Computed values

rhombohedral La₃Zn₃Si₂Ge (R32) was studied in HSE06, where its atomic volume equals 22.9 Å³ per atom.

Within LDA, monoclinic HfTeSe (C2/m) is found to have an atomic volume of 25.8 Å³ per atom.

Within HSE06, rhombohedral Ca₄N₂HI (R3̄m) is found to have an atomic volume of 19.4 Å³ per atom.

tetragonal ordered LaP₀.₅Sb₀.₅ (P4/mmm) was studied in r2SCAN, where its atomic volume equals 31.7 Å³ per atom.

In experiments on TiN (Fm-3m), the volume is 9.49 Å³/atom (diffraction). hexagonal TiN (P6̄m2) was studied in r2SCAN+rVV10, where its atomic volume equals 9.7 Å³ per atom.

rhombohedral Sr₆Ca₂N₄Se (R3m) (+0.8% biaxial strain in the (0001) plane) was studied in r2SCAN, where its atomic volume equals 27.0 Å³ per atom.

Within AM05, tetragonal BaAg₂SiSe₄ (I4̄2m) is found to have an atomic volume of 25.7 Å³ per atom.

tetragonal Sc₃RhNi₂ (P4/mmm) was studied in MACE-MPA-0 (machine-learned potential), where its atomic volume equals 16.3 Å³ per atom.